[r²SCAN] Hg₅S₃Te₂ in #160: formation energy = -0.18 eV per atom
[HSE] CaPdAgZn in R3m: formation energy = -0.47 eV per atom
[HSE] PbPdPt2O6 in Cmmm: formation energy = -0.60 eV per atom
[PET-OMAD-S (machine-learned potential)] Ca2AgInS4 in Cm: formation energy = -1.19 eV per atom
[SCAN] AlBGa₂Sb₄ in #156 (remark: doubtful: it includes the strain energy of another functional's geometry): formation energy = 0.11 eV per atom
[r²SCAN+D3(BJ)-ATM+SOC] CsKMg₄P₄Rb₂ in #107: formation energy = -0.80 eV per atom
[SG4] BaGa₂IrRh in #119: formation energy = -0.53 eV per atom
[LDA] Pt₆TaW in #187: formation energy = -0.49 eV per atom
[HSE] Pt₂Rh₂Ti₃V in #69 (remark: not the ground state; doubtful): formation energy = -0.84 eV per atom
[MACE-MPA-0 (machine-learned potential)] AlLa₂Ni₂ in #71: formation energy = -0.45 eV per atom
[HSE] Mg₂Si (dimagnesium silicide) in #129 (remark: doubtful: it includes the strain energy of another functional's geometry): formation energy = -0.07 eV per atom [lab value: Mg2Si (Fm-3m): formation enthalpy = -67 kJ/mol, or -0.23 eV/atom]
[GGA-PBEsol] Bi₃GaIn₂ in #119: formation energy = 0.06 eV per atom
[r²SCAN+D3(BJ)-ATM] GeTe₄Zn₂ in #121 (remark: doubtful: it includes the strain energy of another functional's geometry): formation energy = -0.31 eV per atom
[HSE] AuC₄N₄Rb₃ in #161 (remark: doubtful: the cell isn't fully relaxed): formation energy = -0.17 eV per atom
[r²SCAN] BeGeK₂Te₄ in #82: formation energy = -0.67 eV per atom
[PET-OMat-S (machine-learned potential)] AgCuIr₂ in #123: formation energy = 0.41 eV per atom
[r²SCAN] BePb₄S₅ in #166: formation energy = -0.54 eV per atom
[HSE] CNTa₂Ti₂ in #44 (remark: doubtful: it includes the strain energy of another functional's geometry): formation energy = -0.92 eV per atom
[LDA] InSiP in R3m (remark: doubtful: it includes the strain energy of another functional's geometry): formation energy = -0.09 eV per atom
[r²SCAN] AsNbP₂Ta₂ in #9: formation energy = -0.92 eV per atom
[LDA] Li4CuNCl2 in Immm: formation energy = -1.35 eV per atom
[PBEsol+D3(BJ)] Ag₂PbTe₃ in #44 (remark: doubtful: it includes the strain energy of another functional's geometry): formation energy = 0.15 eV per atom
[PET-MAD-S 1.6 (machine-learned potential)] BrHfI₅K₂ in #107: formation energy = -1.58 eV per atom
[r²SCAN] FePd₃ in #139: formation energy = -0.16 eV per atom [lab value: FePd3 (Pm-3m): formation enthalpy = -63.99 kJ/mol, or -0.1658 eV/atom (high-temperature direct synthesis calorimetry)]